Q: What does DFT-r2SCAN give for BaSr$_{2}$TiO$_{5}$ (P4/mmm, #123)?
A: The net magnetic moment μ is 0.00 μB per atom.

Q: What does r2SCAN+rVV10 give for Y$_{2}$HgS$_{4}$ (P$\bar{1}$, #2)?
A: The crystallographic density D$_{x}$ is 4.61 g/cc, the energy relative to competing phases is 55 meV per atom and the atomisation energy per atom is 4.85 eV/atom.

Q: What does RPBE give for the (111) facet of RhCu$_{7}$ (Fm$\bar{3}$m, #225)?
A: The RPBE energy of CH$_{4}$ fragments coadsorbed on neighboring sites is 0.71 eV.

Q: What does the study of adsorption in BEEF-vdW (on RPBE's structures) give for the (0001) surface of Ti3As2S6 (R-3m)?
A: The σ$_{BEEF}$-vdW(ΔE$_{ads}$(H)) is 0.10 eV.

Task: estimate the DFT-r2SCAN result for LiBiO$_{3}$ (lithium bismuthate) (R$\bar{3}$, #148).
Answer: volume per atom 12.4 A^3/atom

Task: estimate the DFT-r2SCAN result for NdCoSi$_{3}$ (I4mm, #107) (remark: 4f levels left out).
Answer: theoretical VBM–CBM gap 0.00 eV

Q: What does r2SCAN+rVV10 give for Cs3Sb2I9 (P-3m1)?
A: The volume per atom is 45.1 A^3/atom.
Experimentally, it has a volume of 45.73 Å³/atom (diffraction).

Q: What does VASP (PBE-D3) give for H$_{2}$O/LiF(001) (ε = −1%)?
A: The E$_{b}$ is 0.273 eV.

Q: What does r2SCAN+rVV10 give for NaY$_{3}$C (P$\bar{3}$m1, #164)?
A: The crystallographic density D$_{x}$ is 3.63 g/cc, the energy relative to competing phases is 39 meV per atom and the atomisation energy per atom is 4.59 eV/atom.

Task: estimate the DFT-r2SCAN result for Hg3Zn (P63/m).
Answer: formation energy from the elements 0.09 eV/atom

Q: What does DFT-r2SCAN give for the (111) facet of LaIrSi$_{2}$ (Cmcm, #63)?
A: The vacuum work function is 3.94 eV.

Task: estimate the DFT code (PBEsol) result for Si: silicon with 2 Cu and 1 H added, in charge state −1, structure 1ca88a.
Answer: net change in energy since the start -0.31 eV

Q: What does DFT-r2SCAN give for Mg2Hf3Pd2 (I4/mmm)?
A: The volume per atom is 19.0 A^3/atom.

Task: estimate the DFT-HSE06 result for ordered Mg$_{0.75}$Zn$_{0.25}$O (Pm$\bar{3}$m, #221).
Answer: theoretical E$_{g}$ (direct) 5.29 eV

Task: estimate the DFT-r2SCAN result for ordered Ga$_{0.5}$Al$_{1.5}$O$_{3}$ (Pna2$_{1}$, #33).
Answer: theoretical VBM–CBM gap 4.74 eV
Measurements on Ga0.5Al1.5O3 (alloy, R-3c) find a band gap of 7.88 eV (film, XPS energy-loss onset).

Task: estimate the r2SCAN+rVV10 result for Cs2HgO2 (I4/mmm).
Answer: formation energy from the elements -1.20 eV/atom